Calculated properties

Crystal & Symmetry & System & Method & Remark & Result \\
\hline
orthorhombic barium aluminum antimonide Ba3AlSb3 & Cmce & - & DFT (r2SCAN) & - & compression modulus 33 GPa \\
(100) monoclinic intermetallic Tb2PtZn surface & P2_1/m & - & DFT (r2SCAN) & - & electron work function 3.50 eV \\
CaCu2Sn2 & C2/m & - & DFT (r2SCAN) & - & crystal density 6.36 g/cc; energy relative to competing phases -12 meV per atom; cohesive energy 3.62 eV atom⁻¹; D(EF) 0.34 per eV per atom \\
trigonal silver indium aluminum oxide Ag2InAlO4 & P-3m1 & - & r²SCANh & - & volume 12.7 Å^3/atom \\
tetragonal strontium calcium oxide Sr4CaO5 & I4/m & - & a hybrid's calculation of manganese's light (HSE06 ΔSCF on r²SCAN+U's structure, scaled to measurement) & - & emission energy Eem of Mn²⁺ 1.927 eV \\
cubic niobium germanide NbGe & P2_13 & dilute limit of Pb doping & DFT (r2SCAN) & - & solution enthalpy ΔH_sol of lead 1.63 eV; solution energy of Pb at the solubility limit 1.63 eV; change in crystal volume on incorporating a single lead impurity 8.7 Å3 \\
(011) triclinic bismuth nickel scandium oxide Bi3Ni4ScO12 surface & P1 & - & r²SCAN+U+rVV10 & may be polar & surface energy γ 1.23 J/m^2 \\
GeAsSe & Pnna & - & r²SCAN+rVV10 & - & E_form of the lowest-energy stoichiometric antisite pair 1.13 eV \\
rhombohedral ZnSnB2O6 & R-3 & - & r²SCAN+rVV10 & - & crystal density 5.25 g/cc; energy relative to competing phases 6 meV per atom; cohesive energy 5.74 eV atom⁻¹ \\
monoclinic intermetallic Ni13In9 & C2/m & - & DFT-PBEsol & - & volume 14.3 Å^3/atom \\
monoclinic scandium hafnium nitride ScHf3N4 & C2/m & neutral nitrogen vacancy, N-rich & DFT (r2SCAN) & - & defect formation enthalpy ΔHf 3.81 eV \\
CaNi7Al16O32 & Cm & - & r²SCAN+U & the magnetic order is undecided & magnetic moment per atom 0.00 μ_B/atom \\
cubic indium(III) nitride & - & - & derived from HSE06, and from the study of doping limits (r²SCAN, against HSE06's band edges) & - & width of the Fermi-level window between the doping limits 2.81 eV \\
orthorhombic intermetallic HfTaRe & Imma & - & DFT (r2SCAN) & - & volume 18.4 Å^3/atom \\
monoclinic barium vanadium oxide BaV4O8 & C2/m & - & hybrid DFT (HSE06) & - & calculated Eg^dir 1.92 eV; crystal density 4.12 g/cc; energy relative to competing phases 79 meV per atom \\
monoclinic hafnium vanadium oxide HfV3O9 & P2_1/c & - & r²SCAN+U & - & crystal density 4.43 g/cc; energy relative to competing phases 76 meV per atom \\
(110) double perovskite barium magnesium tungstate surface & Fm-3m & - & r²SCAN+rVV10 & - & ionization potential 5.78 eV \\
triclinic barium zirconium nitride Ba4ZrN4 & P-1 & - & DD-r²SCANH with spin-orbit coupling & - & calculated band gap Eg 2.17 eV \\
monoclinic Al8Ag8OS15 & C2 & no spin & DFT (r2SCAN) & - & ΔEf -0.98 eV atom⁻¹ \\
YbPtSb & F-43m & - & hybrid DFT (HSE06) & - & calculated Eg^dir 0.19 eV \\
orthorhombic intermetallic Li2BaIn & Pmmn & - & DFT (r2SCAN) & - & ΔEf -0.31 eV atom⁻¹ \\
orthorhombic intermetallic Ta7Mo & Cmmm & - & DFT (r2SCAN) & - & magnetic moment per atom 0.00 μ_B/atom \\
antiperovskite Nd3SnN & Pm-3m & (100) surface & DFT (r2SCAN) & - & r2SCAN molecular adsorption energy of NH3 -0.73 eV \\
trigonal bismuth tin telluride Bi4SnTe7 & P-3m1 & - & HSE06+D3 & - & calculated Eg^dir 0.59 eV; bandgap calculated with spin–orbit coupling (SOC) 0.10 eV; crystal density 7.98 g/cc; energy relative to competing phases 0 meV per atom \\
(210) tetragonal niobium ruthenium boride Nb3Ru5B2 surface & P4/mbm & - & DFT (r2SCAN) & - & surface energy γ 3.09 J/m^2 \\
tetragonal intermetallic SrCdAl3 & I4mm & elements: metals & DFT (r2SCAN) & - & E_form of the lowest-energy stoichiometric antisite pair 0.05 eV \\
orthorhombic niobium nickel germanide NbNiGe & Pnma & neutral niobium vacancy, Nb-rich & DFT (r2SCAN) & - & defect formation enthalpy ΔHf 2.28 eV \\
(001) tetragonal Zr2SiAs3 surface & P-4m2 & - & the study of adsorption in HSE06+D4 (starting from r²SCAN's structures) & - & HSE06+D4 adsorption energy of hydrogen -0.53 eV \\
hexagonal Mn3Ge & P6_3/mmc & - & DFT (r2SCAN) & - & volume 13.7 Å^3/atom \\
NaY(PO4)F & C2/m & - & DFT (r2SCAN) & - & calculated band gap Eg 6.43 eV \\
rhombohedral cadmium gallium oxide CdGa10O16 & R3m & - & hybrid DFT (HSE06) & - & bandgap calculated with spin–orbit coupling (SOC) 3.61 eV \\
tetragonal intermetallic NbMo2Ga2 & P4/mbm & - & r²SCAN+rVV10 & - & ΔEf -0.16 eV atom⁻¹ \\